Simulation summary

compound  space group  case  functional  remark  result  experimental value
tetragonal yttrium oxychloride  -  N-on-O substitution, 1 in every 8 substituted  HSE06@PBE  -  calculated largest Eg near the Fermi energy 3.619 eV; calculated E_LUMO − E_HOMO 1.950 eV; total magnetic moment per cell 1 Bohr magnetons; highest spin moment of any atom 0.255 Bohr magnetons  -
ordered Mg0.125Cd0.375Hg0.5Te  Pm, #6  Bi-on-Hg substitution (site 1 of 4), 1 in every 8 substituted  DFT-HSE06  -  calculated largest Eg near the Fermi energy 0.796 eV; calculated E_LUMO − E_HOMO 0.000 eV  -
PtSnHfSe6  Cm, #8  neutral interstitial H atom, supercell of 27 atoms  HSE06+D3(BJ)  -  calculated largest Eg near the Fermi energy 1.297 eV; calculated E_LUMO − E_HOMO 0.000 eV  -
GeAs2Te4  R-3m, #166  Bi-on-As substitution, x_Bi = 25%  HSEsol  -  calculated largest Eg near the Fermi energy 0.532 eV; calculated E_LUMO − E_HOMO 0.532 eV  -
chalcopyrite zinc silicon phosphide  -  -  evGW0@r2SCAN  -  calculated largest Eg near the Fermi energy 2.054 eV; calculated E_LUMO − E_HOMO 2.054 eV  band gap = 2.07 eV (chalcopyrite)
HfZrPtSe6  P3m1  P substituting for Se (site 6 of 6), 1 in 24  r2SCAN+rVV10  -  calculated largest Eg near the Fermi energy 0.251 eV; calculated E_LUMO − E_HOMO 0.000 eV  -
AlNaRb2H6  Fm-3m, #225  -  DFT-HSE06  -  calculated largest Eg near the Fermi energy 3.287 eV; calculated E_LUMO − E_HOMO 3.287 eV  -
ordered GaTe0.125Se0.75S0.125  P3m1, #156  -  HISS  -  calculated largest Eg near the Fermi energy 1.564 eV; calculated E_LUMO − E_HOMO 1.564 eV  -
ordered AlAs0.75Sb0.25  P3m1, #156  neutral interstitial Li atom, supercell of 64 atoms  r2SCAN+D3(BJ)-ATM  -  calculated largest Eg near the Fermi energy 0.985 eV; calculated E_LUMO − E_HOMO 0.000 eV  -
Ta4CaO11  P6322, #182  Nb-on-Ta substitution (site 2 of 2), 1 in every 8 substituted  PBE0  -  calculated largest Eg near the Fermi energy 5.707 eV; calculated E_LUMO − E_HOMO 5.707 eV  undoped Ta4CaO11 (P6322): band gap = 4.4 eV (powder)
ordered Mg0.875Zn0.125O  Pmmm, #47  S-on-O substitution (site 1 of 4), 1 in every 16 substituted  r2SCAN0  -  calculated largest Eg near the Fermi energy 6.086 eV; calculated E_LUMO − E_HOMO 6.086 eV  -
PbThI6  P-31c, #163  S-on-I substitution, 1 in every 24 substituted  DFT-HSE06  -  calculated largest Eg near the Fermi energy 2.853 eV; calculated E_LUMO − E_HOMO 0.000 eV  -
niobium trisulfide-I  -  W-on-Nb substitution (site 2 of 2), 1 in every 8 substituted  HSE06+D3(BJ)  -  calculated largest Eg near the Fermi energy 0.417 eV; calculated E_LUMO − E_HOMO 0.000 eV  undoped NbS3 (P-1): band gap = 1.0 eV (photoconduction edge)
Ga2Si2O7  C2/m, #12  -  DFT-HSE06  -  calculated largest Eg near the Fermi energy 5.741 eV; calculated E_LUMO − E_HOMO 5.741 eV  -
Sn2SSe3  P1  -  RS-DDH  -  calculated largest Eg near the Fermi energy 1.393 eV; calculated E_LUMO − E_HOMO 1.393 eV  -
Zn3CdBe3S7  R3m, #160  neutral Zn on the Be site (site 1 of 3), supercell of 42 atoms  PBEsol0  -  calculated largest Eg near the Fermi energy 3.584 eV; calculated E_LUMO − E_HOMO 3.584 eV  -
delafossite CuLaO2  -  S-on-O substitution, 1 in every 16 substituted  DFT-r2SCAN  -  calculated largest Eg near the Fermi energy 2.574 eV; calculated E_LUMO − E_HOMO 2.574 eV  -
BaO6Cl2  Fdd2, #43  F-on-O substitution (site 2 of 3), 1 in every 24 substituted  DD-r2SCANH  doubtful  calculated largest Eg near the Fermi energy 5.569 eV  -
NiVO4  Imma  Mo substituting for V, 1 in 6  DFT-HSE06  -  calculated largest Eg near the Fermi energy 0.668 eV; calculated E_LUMO − E_HOMO 0.000 eV; total magnetic moment per cell 7 Bohr magnetons; highest spin moment of any atom 1.423 Bohr magnetons  -
AgNCO  P21/m, #11  As-on-O substitution, 1 in every 8 substituted  HLE16  -  calculated largest Eg near the Fermi energy 2.006 eV; calculated E_LUMO − E_HOMO 0.645 eV  -
ordered Cs1.5Rb0.5AgBi  Pm, #6  neutral interstitial Ar atom, supercell of 32 atoms  DFT-HSE06  -  calculated largest Eg near the Fermi energy 1.290 eV; calculated E_LUMO − E_HOMO 1.290 eV  -
ordered Hf2.5Zr0.5N2O3  Cm, #8  neutral N-site vacancy (site 1 of 4), supercell of 32 atoms  DFT-HSE06  -  calculated largest Eg near the Fermi energy 2.075 eV; calculated E_LUMO − E_HOMO 0.000 eV  -
calcium metavanadate (CaV2O6)  C2/m, #12  Pb-on-vanadium substitution, 1 in every 6 substituted  DFT-HSE06  doubtful  calculated largest Eg near the Fermi energy 2.758 eV  -
MgVO2  C2/m  -  HISS  -  calculated largest Eg near the Fermi energy 4.324 eV; calculated E_LUMO − E_HOMO 4.324 eV; highest spin moment of any atom 2.401 Bohr magnetons  -